Simulation summary

Formula, Space group, System, Theory, Remark, Result, observed
Fe6In2SnSb, P-6m2, no spin, r2SCAN, -, DOS within ~0.4 eV of EF 1.892 states/eV per atom; energy relative to the ferromagnetically initialized state 959.6 meV per Fe atom, -
ordered Hg0.5Zn0.5S, "R3m, No. 160", -, AM05, -, V/N 22.9 Å³ per atom, -
YBO3, R-3c, -, rSCAN, -, E_form -3.41 eV/atom, -
Mg3Zn4Se7, R3m, -, LDA, -, harmonic average of the effective mass of holes over crystal directions 0.319 mₑ, -
MnCd2, P4/mmm, -, r2SCAN, not the ground state, longitudinal acoustic velocity (polycrystalline average) 3.620 km/s; shear sound speed (polycrystalline) 1.984 km/s; Debye temperature (elastic) 232.9 K, -
Ba4PtSeI2, "P2/m, No. 10", on the lattice of Ba4PtSI2, r2SCAN, -, "mean nearest-neighbour distance 3.226 angstrom; ⟨dNN⟩ (Se site, 6-fold coordination) 3.250 angstrom", -
CdIn2SiO6, "R3, No. 146", +1.5% uniaxial strain along [0001], PET-OMAD-S (machine-learned potential), -, V/N 11.3 Å³ per atom, -
PbGeTeO6, "P-6c2, No. 188", -, HSE06, -, calculated electronic band gap 3.61 eV, -
BaScRhO6, "P-31c, No. 163", -, PBEsol, -, calculated electronic band gap 0.00 eV, -
Ca2Co3NiSi4, "C222, No. 21", -, PET-OMat-S (machine-learned potential), -, bulk elastic modulus 108 GPa, -
TiAu2, "I4/mmm, No. 139", +1.5% biaxial strain in the (110) plane, PBEsol, -, net spin moment 0.11 Bohr magnetons per atom, -
Sc5AsSe4, "Immm, No. 71", -, HSE06, -, V/N 20.2 Å³ per atom, -
C30H20, "P-1, No. 2", -, r2SCAN+D3(BJ), doubtful: the cell isn't fully relaxed, calculated smallest direct gap 1.594 eV, -
SnSe2, "R3m, No. 160", at 0.5 GPa, TM, -, DOS within ~0.2 eV of EF 0.302 states/eV per atom; average electron speed at the Fermi level 4.980 10⁵ m/s, -
TiNbC2, "P4/mmm, No. 123", -, r2SCAN+rVV10, -, calculated electronic band gap 0.00 eV, -
NbRuCo, P63/mmc, -, BEEF-vdW, -, E_form -0.23 eV/atom, -
IrGe, "Pnma, No. 62", at 12 GPa, LDA, -, V/N 14.5 Å³ per atom, IrGe (Pnma) at ambient pressure: volume = 15.37 Å³/atom (diffraction)
MnPd4, "P-1, No. 2", -, r2SCAN, -, unit-cell edge length a 3.938 angstrom; unit-cell edge length b 4.776 angstrom; unit cell dimension c 4.782 angstrom; calculated density 10.67 g/cm³; mean nearest-neighbour distance 2.750 angstrom; minimum first-shell distance around Pd 2.750 angstrom, -
DySH, "P-6m2, No. 187", -, PBEsol, -, "calculated density 7.525 g/cm³; mean nearest-neighbour distance 2.356 angstrom; unit-cell edge length a 3.690 angstrom; unit cell dimension c 3.660 angstrom; ⟨dNN⟩ (Dy site, 3-fold coordination) 2.130 angstrom", -
Y2Ni3SnGe4, "P-4m2, No. 115", -, PBEsol, -, lowest optical phonon frequency at Γ (imaginary shown as negative) 36.89 cm⁻¹, -
ReMo2PtSe8, "P2/m, No. 10", -, GFN1-xTB (tight binding), doubtful: it relaxed to a cell whose proportions differ from the given one's by over 8%, DOS within ~0.4 eV of EF 0.962 states/eV per atom, -
Ga4AlN2As3, R3m, +1% biaxial strain in the (0001) plane, PBEsol, -, calculated electronic band gap 0.00 eV, -
FeB-type ZrGe, -, -1.5% biaxial strain in the (001) plane, r2SCAN, -, unit-cell edge length a 6.994 angstrom; unit-cell edge length b 3.855 angstrom; unit cell dimension c 5.456 angstrom; calculated density 7.398 g/cm³; mean nearest-neighbour distance 2.678 angstrom; minimum first-shell distance around Ge 2.619 angstrom, -
TeSO4, "C2/c, No. 15", at 8 GPa, HSE06+D3, doubtful, harmonic average of the effective mass of holes over crystal directions 1.580 mₑ, -
Ta2VSnSe8, P3m1, "-3% uniaxial strain along [11-20], other dimensions held", r2SCAN+rVV10, -, net spin moment 0.10 Bohr magnetons per atom, -
NaSrHfNbO6, "P42/mmc, No. 131", -, HSE06, -, E_form -3.08 eV/atom, -
InGa2AlAs4, "I-4, No. 82", -, N12-SX, -, calculated smallest direct gap 1.566 eV; harmonic average of the effective mass of holes over crystal directions 0.177 mₑ, -
Ga6TeSSe, "Cm, No. 8", -, PET-OMat-S (machine-learned potential), without LO-TO splitting, highest optical phonon frequency at Γ 154 cm⁻¹, -
Sb5Ga3N4As4, R3m, -, PBEsol, -, V/N 21.8 Å³ per atom, -
Fe3Co4Sn2, "P-3m1, No. 164", on the lattice of Fe3Co4Ge2, PBEsol, -, net spin moment 1.35 Bohr magnetons per atom, -
Sr3Ta2HfO9, P-3m1, -, HSE06, -, E_form -3.06 eV/atom, -
GaAl4PSb4, "R3m, No. 160", -, MACE-MPA-0 (machine-learned potential), -, Voigt–Reuss–Hill shear modulus 26.35 GPa; E_Hill 68.49 GPa; elastic constant C11 96.14 GPa; elastic constant C12 39.18 GPa; elastic constant C13 33.58 GPa; elastic constant C33 108.4 GPa, -